Computed values

HSE06 hybrid DFT gives ordered AlAs0.5P0.5 (space group P-4m2, no. 115) a calculated energy gap of 1.91 eV.
r2SCAN+rVV10 predicts that Rb3Fe3Cl13 (space group P2, no. 3) has a calculated energy gap of 1.40 eV.
HSE06 hybrid DFT predicts that CsCl2 (space group I4/mmm, no. 139) has a calculated energy gap of 3.39 eV.
GGA-PBE gives CsGaSi2S6 (space group P1) a calculated energy gap of 3.25 eV.
GGA-PBE gives Na2Cr2SiO6 (space group C2, no. 5) a calculated energy gap of 2.41 eV.
HSE06 hybrid DFT predicts that rhombohedral gadolinium oxyfluoride has a calculated energy gap of 6.37 eV.
r2SCAN meta-GGA gives Na5FeS4 (space group I-42m, no. 121) a calculated energy gap of 1.59 eV.
DD-r2SCANH with spin-orbit coupling gives SrAs2O6 (space group P6_3/mcm, no. 193) a calculated energy gap of 7.23 eV.
DD-r2SCANH with spin-orbit coupling gives CsLuS2 (space group R-3m) a calculated energy gap of 3.64 eV.
r2SCAN+rVV10 gives Rb2InAsCl6 (space group Fm-3m, no. 225) a calculated energy gap of 0.00 eV.
GGA-PBE predicts that Cs2Hg (space group Fm-3m) has a calculated energy gap of 0.00 eV.
r2SCAN+rVV10 predicts that silver sulfate (Ag2SO4) (space group Fddd, no. 70) has a calculated energy gap of 1.73 eV. As measured, it has an optical gap of 3.86 eV (at room temperature, by diffuse reflectance, on a polycrystalline sample).
HSEsol gives CsCu2Sb (space group Fd-3m) a calculated energy gap of 1.66 eV.
HSE06 hybrid DFT predicts that AgBiTeI2 (space group P3m1, no. 156) has a calculated energy gap of 1.03 eV.
HSE06 hybrid DFT gives NaGaCr2O8 (space group C2/m, no. 12) a calculated energy gap of 3.61 eV.
HSE06 hybrid DFT gives α-PbF2 (space group Pnma) a calculated energy gap of 5.57 eV. Measurements on PbF2 (phase not stated) find a band gap of 5.8 eV (300 K).
HSE06 with spin-orbit coupling predicts that ordered Sr0.5Ca0.5S (space group R-3m, no. 166) has a calculated energy gap of 3.35 eV.
HSE06 hybrid DFT predicts that MgTiO2(OH)2 (space group P2_1/c, no. 14) has a calculated energy gap of 4.10 eV.
r2SCAN+rVV10 predicts that RbHg2Br5 (space group I4/mcm, no. 140) (no spin) has a calculated energy gap of 2.14 eV.
HSE06 hybrid DFT gives Bi2Th5S13 (space group P-3m1, no. 164) a calculated energy gap of 1.26 eV.
HSE06 hybrid DFT gives RbTlW2O8 (space group P-3m1, no. 164) a calculated energy gap of 4.95 eV.
HSE06 hybrid DFT gives TlMo3Te3 (space group P63/m) a calculated energy gap of 0.00 eV.
HSE06 hybrid DFT predicts that Cs2NiAs2 (space group Immm, no. 71) has a calculated energy gap of 0.00 eV.
r2SCAN meta-GGA gives VFeBC (space group Cmcm, no. 63) a calculated energy gap of 0.00 eV.
r2SCAN meta-GGA predicts that Mn2VSbO6 (space group R3, no. 146) has a calculated energy gap of 0.69 eV.
HSE06 hybrid DFT gives silver indium telluride (AgInTe2) (space group Fd-3m, no. 227) a calculated energy gap of 0.00 eV. Experiment gives AgInTe2 (I-42d) a band gap of 0.99 eV (300 K, indirect, absorption).
r2SCAN+rVV10 predicts that AcSbAs (space group Cmce, no. 64) has a calculated energy gap of 0.00 eV.
r2SCAN meta-GGA predicts that Ni5Be4P (space group C2/m, no. 12) has a calculated energy gap of 0.00 eV.
HSE06 hybrid DFT gives LiGeBO3 (space group P-3, no. 147) a calculated energy gap of 4.23 eV.
r2SCAN+rVV10 predicts that Ti2InC (space group P6_3/mmc, no. 194) has a calculated energy gap of 0.00 eV. In experiments on it, the band gap is 0 eV (a metal, no gap).
an optimally tuned hybrid with spin-orbit coupling predicts that LiCuMgS2 (space group P3m1) has a calculated energy gap of 3.21 eV.
r2SCAN meta-GGA predicts that VTeSe (space group P2_1/m, no. 11) has a calculated energy gap of 0.00 eV.